{"formula": "NiNbO4", "sg": "P2/c", "case": "(001) surface, 7.5 Å film", "xc": "r2SCAN", "ionization potential (IP) [eV]": 7.26}
{"formula": "Ga1 In1 O3", "sg": "No. 148", "case": "(0001) face, 18.8 Å thick layer", "xc": "PBE0@PBE", "electron affinity χ [eV]": 3.87}
{"formula": "Sc2GaAlO6", "sg": "R3", "case": "neutral Sc vacancy (site 1 of 2), 40-atom cell", "xc": "PBE", "calculated largest energy gap near the Fermi level [eV]": 4.263, "calculated highest occupied to lowest unoccupied eigenvalue gap [eV]": 0.000}
{"formula": "TiSi", "sg": "Cmmm", "case": "As substituting for Si, under +0.8% of biaxial strain in the (010) plane, 1 in 16", "xc": "PBE", "remark": "doubtful: it includes the strain energy of another functional's geometry", "substitution energy [eV]": 0.08}
{"formula": "1T-HfSe2", "case": "selenium-site chlorine, substitution level 1/18", "xc": "PBE+D3(BJ)", "lattice parameter a [Å]": 3.700, "c-axis lattice parameter [Å]": 6.146, "⟨d⟩ from the doped site to its 3 NNs [Å]": 2.683, "change in cell volume per atom [%]": -0.900}
{"formula": "MgAl2H8", "case": "sheet", "xc": "r2SCAN", "electron affinity χ [eV]": 2.80}
{"formula": "8H-SiC", "sg": "P63mc", "xc": "AM05", "calculated largest energy gap near the Fermi level [eV]": 1.653, "calculated highest occupied to lowest unoccupied eigenvalue gap [eV]": 1.653, "lab value": "band gap 2.86 eV (8H, indirect, exciton gap)"}
{"formula": "Co2 Fe1 N1 V1", "sg": "No. 47", "xc": "PBEsol", "ρ [g/cm³]": 7.772, "mean nearest-neighbor separation [Å]": 1.993, "mean nearest-neighbour (NN) distance of iron for a coordination number of 2 [Å]": 1.844, "mean nearest-neighbour (NN) distance of cobalt for a coordination number of 2 [Å]": 2.200}
{"formula": "zinc-blende SiGe", "sg": "F-43m", "xc": "r2SCAN", "K_0 [GPa]": 86}
{"formula": "Bi3 Ge1 Sc1 Te7", "sg": "No. 156", "case": "neutral bismuth-site vacancy (site 2 of 3), 36-atom simulation cell", "xc": "HSE06", "calculated largest energy gap near the Fermi level [eV]": 0.895, "calculated highest occupied to lowest unoccupied eigenvalue gap [eV]": 0.000, "total spin magnetic moment of the cell [Bohr magnetons]": 1, "largest local spin magnetic moment μ_spin [Bohr magnetons]": 0.168}
{"formula": "Cu6 P5 Sr2", "sg": "No. 69", "case": "phosphorus-site arsenic (site 3 of 3), substitution level 1/10", "xc": "r2SCAN", "lattice parameter a [Å]": 5.805, "unit cell dimension b [Å]": 5.809, "c-axis lattice parameter [Å]": 24.68, "⟨d⟩ from the doped site to its 5 NNs [Å]": 2.508, "change in cell volume per atom [%]": 1.306}
{"formula": "Ge1 O8 Si3", "sg": "No. 5", "case": "neutral fluorine in an interstitial position, 24-atom simulation cell", "xc": "PBEsol+U", "total spin magnetic moment of the cell [Bohr magnetons]": 1, "largest local spin magnetic moment μ_spin [Bohr magnetons]": 0.334}
{"formula": "Mg4AsCl5", "sg": "P-62m", "xc": "SCAN", "remark": "doubtful", "hole eff. mass (directional harmonic avg.) [m0]": 4.263}
{"formula": "ZrO2", "sg": "P42/nmc", "xc": "SevenNet-l3i5 (machine-learned potential)", "atomic volume [Å3/atom]": 11.7, "lab value": "volume 11.13 Å³/atom (diffraction)"}
{"formula": "Ag1 Na3 O1", "sg": "No. 221", "xc": "BLYP+D3(BJ)", "hole eff. mass (directional harmonic avg.) [m0]": 0.327}
{"formula": "orthorhombic InS", "sg": "No. 58", "xc": "HSE06@PBE", "calculated electronic band gap [eV]": 1.53, "lab value": "band gap 1.9 eV (orthorhombic)"}